Simulation summary

crystal; space group; case; measured; functional; remark; result
Co4Hf5Ni; P4/mmm; biaxially strained by +1% in the (001) plane; -; DFT-LDA; -; "N(E) within ~0.2 eV of E_F 0.968 states/eV per atom; largest atomic spin magnetic moment 0.000 Bohr magnetons"
MnP-type NiSi; Pnma; -0.8% biaxial strain in the (001) plane; -; GGA-PBEsol; -; "N(E) within ~0.2 eV of E_F 0.269 states/eV per atom; E(ε) − E(0) 1.574 meV per atom; mean in-plane stress σ_∥ (positive = tensile) -2.471 GPa"
CrN4Zr3; Pm-3m; constrained to the HfZr3N4 lattice; -; GGA-PBE; -; "N(E) within ~0.2 eV of E_F 0.316 states/eV per atom; DOS spin polarization near E_F 12.40 %; largest atomic spin magnetic moment 3.510 Bohr magnetons"
Ti3VSi4; Pm; at 20 GPa; -; r²SCAN; -; N(E) within ~0.2 eV of E_F 0.440 states/eV per atom
Ni4CuIn5; P4/m; -; -; GGA-PBEsol; -; N(E) within ~0.2 eV of E_F 0.366 states/eV per atom
rock-salt TiN; Fm-3m; -1% uniaxial strain along [110]; -; GGA-PBEsol; -; "N(E) within ~0.2 eV of E_F 0.401 states/eV per atom; average Fermi velocity 7.324 10⁵ m/s; E(ε) − E(0) 1.331 meV per atom; uniaxial stress σ (positive in tension) -4.658 GPa"
AlB2Mo2; Cmmm; constrained to the Mn2AlB2 lattice; -; GGA-PBEsol; -; N(E) within ~0.2 eV of E_F 0.299 states/eV per atom
C16 NiZr2; I4/mcm; biaxially strained by +0.8% in the (001) plane; -; GGA-PBE; -; "N(E) within ~0.2 eV of E_F 1.117 states/eV per atom; E(ε) − E(0) 1.444 meV per atom; mean in-plane stress σ_∥ (positive = tensile) 1.489 GPa"
Al2PtTi; Fm-3m; +1% axial strain in the [110] direction; -; LAK; -; "N(E) within ~0.2 eV of E_F 0.398 states/eV per atom; average Fermi velocity 4.867 10⁵ m/s; DOS spin polarization near E_F 78.53 %; largest atomic spin magnetic moment 1.581 Bohr magnetons"
S4SbV; P-6m2; -; -; DFT-LDA; -; "N(E) within ~0.2 eV of E_F 0.716 states/eV per atom; DOS spin polarization near E_F -17.15 %; largest atomic spin magnetic moment 0.350 Bohr magnetons"
γ-CuTi; -; -; -; LDA (VWN); -; "N(E) within ~0.2 eV of E_F 0.603 states/eV per atom; average Fermi velocity 3.958 10⁵ m/s"
As3Sn4; R-3m; uniaxial strain ∥ [1-100]: +3.6%, transverse dimensions constant; -; optB88-vdW; doubtful; N(E) within ~0.2 eV of E_F 0.398 states/eV per atom
Bh CoPt; P-6m2; -; CoPt (P4/mmm): ordered moment = 1.7 μB (for Co, on a powder); optB86b-vdW; -; "N(E) within ~0.2 eV of E_F 1.022 states/eV per atom; average Fermi velocity 3.601 10⁵ m/s; DOS spin polarization near E_F -64.30 %; largest atomic spin magnetic moment 1.879 Bohr magnetons"
AlB2-type TiB2; P6/mmm; +2.25% shear strain between [0001] and [1-100]; -; AM05; -; N(E) within ~0.2 eV of E_F 0.129 states/eV per atom
Mn2MoRu4Zr; R-3m; biaxially strained by +1.5% in the (0001) plane; -; DFT-LDA; -; "N(E) within ~0.2 eV of E_F 0.777 states/eV per atom; DOS spin polarization near E_F 54.53 %; largest atomic spin magnetic moment 3.237 Bohr magnetons"
S4SnV; Cmmm; -; -; GGA-PBE; -; "N(E) within ~0.2 eV of E_F 0.366 states/eV per atom; DOS spin polarization near E_F 67.59 %; largest atomic spin magnetic moment 1.106 Bohr magnetons"
Hf2N4TiZr; Cm; biaxially strained by -1.5% in the (010) plane; -; GGA-PBE; -; "N(E) within ~0.2 eV of E_F 0.370 states/eV per atom; E(ε) − E(0) 8.401 meV per atom; mean in-plane stress σ_∥ (positive = tensile) -8.109 GPa"
La3Tl; Pm-3m; biaxially strained by +1.5% in the (001) plane; -; LDA+SOC; -; N(E) within ~0.2 eV of E_F 1.367 states/eV per atom
Mn2NNi2; Cmmm; at 12 GPa; -; GGA-PBE; -; "N(E) within ~0.2 eV of E_F 0.735 states/eV per atom; DOS spin polarization near E_F -26.50 %; largest atomic spin magnetic moment 2.612 Bohr magnetons"
D022 TaAl3; I4/mmm; at 8 GPa; -; PBE+SOC; -; N(E) within ~0.2 eV of E_F 0.134 states/eV per atom
AsISn2; R-3m; -; -; vdW-DF-cx; doubtful; N(E) within ~0.2 eV of E_F 0.122 states/eV per atom
Cu3Co; Fm-3m; -; -; WC; not the ground state; "N(E) within ~0.2 eV of E_F 1.480 states/eV per atom; average Fermi velocity 1.696 10⁵ m/s; DOS spin polarization near E_F -76.23 %; largest atomic spin magnetic moment 1.451 Bohr magnetons"
NaCl-type InTe; -; at 4 GPa; -; GGA-PBEsol; -; N(E) within ~0.2 eV of E_F 0.408 states/eV per atom
Cu5Ir; R-3m; at 3 GPa; -; WC; -; N(E) within ~0.2 eV of E_F 0.623 states/eV per atom
CGeSi2; P-4m2; ε_biax = +2% in the (001) plane, all other strains zero; -; SCAN; -; N(E) within ~0.2 eV of E_F 0.124 states/eV per atom
LaInN2; P4/mmm; -; -; WC; -; "N(E) within ~0.2 eV of E_F 0.339 states/eV per atom; average Fermi velocity 3.117 10⁵ m/s"
RhSn; P63/mmc; -; -; GGA-PBE; -; "N(E) within ~0.2 eV of E_F 0.374 states/eV per atom; average Fermi velocity 7.701 10⁵ m/s"
Mn3Sn2Ti3; P-6m2; uniaxial strain ∥ [0001]: +1%, transverse dimensions constant; -; GGA-PBE; doubtful; "N(E) within ~0.2 eV of E_F 1.213 states/eV per atom; DOS spin polarization near E_F -25.99 %; largest atomic spin magnetic moment 2.811 Bohr magnetons; E(ε) − E(0) 0.831 meV per atom; uniaxial stress σ (positive in tension) 1.528 GPa"
NiCdCuAl; F-43m; -; -; GGA-PBE; -; "N(E) within ~0.2 eV of E_F 0.396 states/eV per atom; average Fermi velocity 8.321 10⁵ m/s"
NiPt; R-3m; biaxially strained by -1% in the (0001) plane; unstrained Ni0.5Pt0.5 (alloy, Fm-3m): ordered moment = 0.28 μB (for Ni, magnetic diffuse neutron scattering); GGA-PBE; -; "N(E) within ~0.2 eV of E_F 1.458 states/eV per atom; average Fermi velocity 3.324 10⁵ m/s; DOS spin polarization near E_F -66.77 %; largest atomic spin magnetic moment 0.773 Bohr magnetons; mean in-plane stress σ_∥ (positive = tensile) -4.496 GPa"
AlC2Hf; R-3m; biaxially strained by -1% in the (0001) plane; -; GGA-PBE; -; "N(E) within ~0.2 eV of E_F 0.534 states/eV per atom; average Fermi velocity 4.582 10⁵ m/s; E(ε) − E(0) 3.031 meV per atom; mean in-plane stress σ_∥ (positive = tensile) -4.199 GPa"
CdFeOS; R3m; -1.5% axial strain in the [0001] direction; -; GGA-PBEsol; doubtful: the average over energy may be far from the value at the Fermi level itself, and can even change the other way; N(E) within ~0.2 eV of E_F 0.698 states/eV per atom